Simulation summary

When a zirconium dopant on a barium site (ZrBa) in rhombohedral double perovskite Ba2BiTaO6 (on 1 of 6 sublattice sites) is calculated with r2SCANh, the calculated largest Eg near the Fermi energy is 2.082 eV and the calculated energy of the lowest unoccupied state relative to the highest occupied state is 1.600 eV. Measurements on Ba2BiTaO6 (R-3) find a band gap of 3.2 eV (film, 40 nm, optical absorption).